| Formula | Space group | System | Theory | Remark | Result | measured |
|---|---|---|---|---|---|---|
| KCu3PtO6 | R-3m | - | r²SCAN | the magnetic order is undecided | site magnetic moment (max.) 0.43 μ_B; saturation magnetic polarisation J_s 0.12 T; abs((N_↑ − N_↓)/(N_↑ + N_↓)) at E_F 100 %; ferromagnetic stabilization energy relative to the lowest competing magnetic order 0.0 meV per magnetic atom | - |
| Mn₂FeCl₆ | Pnnm | - | HSE06+D3 | - | net magnetic moment μ 0.00 μ_B/atom | - |
| MnSbS₂Cl | Pnma | - | r2SCAN+rVV10 | - | formation energy per atom -0.91 eV per atom | - |
| Ni2MnGa | Fm-3m | - | GGA-PBE | - | density 8.22 g/cm3; energy relative to competing phases 9 meV per atom; E_coh 4.28 eV per atom; total DOS at the Fermi energy 0.67 per eV per atom | density 8.13 g/cm³ (L21, powder, X-ray density from cell 5.825 A, X-ray diffraction) |
| MgRuSi(0 0 1) | Pnma | - | r²SCAN | - | work function 3.96 eV | - |
| CaLu₂O₄ | Fd3̄m | - | r²SCAN | - | average volume per atom 15.0 Å³ per atom | CaLu2O4 (Pnma): volume 13.29 Å³/atom (diffraction) |
| cuprous bromide | P6₃/mmc | - | r2SCAN+D4 | - | average volume per atom 21.6 Å³ per atom | CuBr (F-43m): volume 23.03 Å³/atom (diffraction) |
| Ce₃InP | Pm3̄m | - | GGA-PBE | - | net magnetic moment μ 0.50 μ_B/atom | - |
| VRhAs | Pnma | - | r²SCAN | - | site magnetic moment (max.) 1.98 μ_B; saturation magnetic polarisation J_s 0.00 T; ferromagnetic stabilization energy relative to the lowest competing magnetic order -179 meV per magnetic atom | - |
| potassium tetrafluorocuprate(II) | Cmce | - | constrained RPA (on PBEsol's bands without spin) | - | U_cRPA (frontier d bands) 2.8 eV; cRPA U/W ratio of the frontier d bands 5.76; energy needed to transfer an electron from one ion to another, normalized by its orbitals' broadening from hopping 6.16 | - |
| Co₂AlSi | Fm3̄m | - | r²SCAN | - | density 6.65 g/cm3; energy relative to competing phases -3 meV per atom; E_coh 4.95 eV per atom; total DOS at the Fermi energy 0.25 per eV per atom | - |
| ordered K₀.₅Na₀.₅NiF₃ | R32 | - | r2SCAN+rVV10 | - | density 4.04 g/cm3; energy relative to competing phases 29 meV per atom; E_coh 4.33 eV per atom | - |
| LaMo4CN4 | P4/mmm | no spin | r²SCAN | - | average volume per atom 12.6 Å³ per atom | - |
| cryolite-type Na₃CuF₆ | - | - | r²SCAN | - | formation energy per atom -2.53 eV per atom | - |
| RbSrYF6 | P-6 | - | HSE | - | calculated minimum direct energy gap 9.26 eV; density 4.72 g/cm3; energy relative to competing phases 44 meV per atom | - |
| MnSb₂F₁₂ | P1̄ | - | GGA-PBE | - | net magnetic moment μ 0.00 μ_B/atom | - |